Simulation summary

PBE0 run on Tl11CuPa4F32 (Cm, No. 8) finished: ΔEf = -2.95 eV per atom
r2SCAN meta-GGA run on D019 WIr3 finished: atomic volume = 14.4 Å³/atom; vs observed: volume = 14.35 Å³/atom (diffraction)
DFT (PBEsol) run on Pt2PbSb(102) surface (Pmmn, No. 59) finished: workfunction = 4.44 eV
r2SCAN+U run on Mn3In3HfSbO12 (R3, No. 146) finished: atomic volume = 12.7 Å³/atom
r2SCAN+rVV10 run on Hg2In4Sn2SeS11(001) surface (C2/m, No. 12) finished: E_surf = 0.39 J/m2
DFT (PBEsol) run on CsLuSc2Zr2N6 (P-3m1) finished: percentage of total facet area from the dominant form in the equilibrium morphology = 81 %, elongation ratio of the Wulff shape = 1, particle sphericity from the Wulff construction = 0.46
r2SCAN meta-GGA run on Ag3ReO4Se (P213, No. 198) finished: ΔEf = -0.93 eV per atom
r2SCAN meta-GGA run on RbCu3Te2 (P-3m1, No. 164) finished: atomic volume = 31.7 Å³/atom
HSE06 hybrid DFT run on Mg3V2O8 (Cmce, No. 64) finished: total magnetic moment per atom = 0.00 μ_B/atom
DFT (PBEsol) run on Ti5W4Al2B4C5(0001) surface (P63/mmc, No. 194) finished: E_surf = 2.48 J/m2
r2SCAN meta-GGA run on Ni3Si8 (P-3m1, No. 164) finished: calculated density = 4.04 g/cm3, cohesive energy per atom = 4.90 eV per atom, DOS at EF = 0.209 per eV per atom
r2SCANh run on Cu16SiB15PSe31 (P1, No. 1) finished: calculated band gap = 2.08 eV
r2SCAN meta-GGA run on HgGeSiO5 (C2/c, No. 15) finished: calculated density = 7.07 g/cm3, E_compound − E_competing phases = 42 meV atom⁻¹, cohesive energy per atom = 4.78 eV per atom
r2SCAN meta-GGA run on CaHfN2 (P63/mmc) finished: shear modulus = 127 GPa, modulus of elasticity = 308 GPa
the study of doping limits (r2SCAN, against HSE06's band edges) run on Zn3SeS2 (Imm2, No. 44) finished: p-type doping limit relative to the valence band maximum = -0.38 eV, n-type pinning energy below the CBM = 0.05 eV
r2SCAN meta-GGA run on Mg6Cd4Ti8O9 (P-3m1, No. 164) finished: atomic volume = 12.5 Å³/atom
r2SCAN meta-GGA run on LiTb4Ni(001) surface (Cmc21, No. 36) finished: E_surf = 0.72 J/m2
HSE06 hybrid DFT run on BaSrSi3O8 (P21/c, No. 14) finished: calculated min. direct gap = 6.22 eV
r2SCAN+rVV10 run on HgCdS2 (I-42d, No. 122) finished: incompressibility = 62 GPa
r2SCAN meta-GGA run on LaCu3Ga2Rh2O12 (Pn-3) finished: r2SCAN electronic dielectric constant = 20.67
DD-r2SCANH with spin-orbit coupling run on CsAsSe2 (C2/c, No. 15) finished: smallest vertical gap relative to the band gap Eg, both from DD-r2SCANH = 0.12 eV
HSE06 hybrid DFT run on BiS2 (Cmc21, No. 36) finished: calculated band gap = 1.66 eV; vs observed: BiS2 (monoclinic high-pressure phase, C2/m): band gap = 1.1 eV (powder, UV-Vis-NIR spectroscopy)
r2SCAN meta-GGA run on BaCa2Ru4Si4 (I4mm) finished: atomic volume = 20.5 Å³/atom
r2SCAN+rVV10 run on Ba2Pr2Bi3 (R-3m, No. 166) finished: calculated density = 6.51 g/cm3, E_compound − E_competing phases = 127 meV atom⁻¹, DOS at EF = 0.09 per eV per atom
r2SCAN+rVV10 run on Ta3Se (P42/nbc) finished: incompressibility = 212 GPa
r2SCAN meta-GGA run on YHfPt6 (R-3m, No. 166) finished: shear modulus = 94 GPa, modulus of elasticity = 246 GPa
r2SCAN meta-GGA run on wurtzite-stannite Cu2ZnGeS4 finished: incompressibility = 82 GPa
BEEF-vdW, on RPBE's structures run on Zr28Ti8In8Pb5SnC20Bi6Te (Cm), (001) surface finished: H adsorption energy (BEEF-vdW) = 0.31 eV, OH adsorption energy (BEEF-vdW) = -0.27 eV, difference in adsorption energies (H minus OH) at the BEEF-vdW level = 0.58 eV
HSE06 hybrid DFT run on K12SiTe3F10 (Im-3m, No. 229) finished: ΔEf = -2.39 eV per atom
r2SCAN meta-GGA run on Sc2IF5 (Cmmm, No. 65) finished: r2SCAN electronic dielectric constant = 2.53
r2SCAN+rVV10 run on Zr8TiNbZn2Sb4 (C2) finished: atomic volume = 20.8 Å³/atom
HSE06+D3 run on W4Sb3As3Se8 (P3) finished: total magnetic moment per atom = 0.00 μ_B/atom